Calculated properties

| compound | symmetry | method | result | expt. |
|---|---|---|---|---|
| BaTiS3 | P21/c | r²SCANh | ΔEf -1.99 eV per atom | - |
| Cu3Si | Pmmn | DFT-r2SCAN | volumetric mass density 7.80 g/cm³; cohesive energy (E_coh) 4.15 eV per atom; DOS at the Fermi level 0.244 per eV per atom | - |
| Ba2NiIrO6 | Fm-3m, no. 225 | r²SCAN+U | volume per atom 13.1 Å3/atom | - |
| Sc2VON2 | P3m1, no. 156 | DFT-r2SCAN | volumetric mass density 4.80 g/cm³; decomposition energy (negative if stable) 98 meV/atom; cohesive energy (E_coh) 6.46 eV per atom | - |
| MgTe | P4/nmm | r²SCAN+rVV10 | volume per atom 31.4 Å3/atom | MgTe (P63mc): volume = 33.00 Å³/atom (diffraction) |
| Sr9Ga20O34Cl10 | P-3, no. 147 | r²SCANh | volume per atom 15.1 Å3/atom | - |
| I-copper tungsten sulfide | - | the RPA on formation and cohesion (on r²SCAN's orbitals) | formation energy from exact exchange plus RPA correlation (EXX+RPA) -0.47 eV per atom; E_coh (RPA) 4.17 eV per atom | - |
| AuAl5Si4 | Cmcm, no. 63 | DFT-r2SCAN | ΔEf -0.01 eV per atom | - |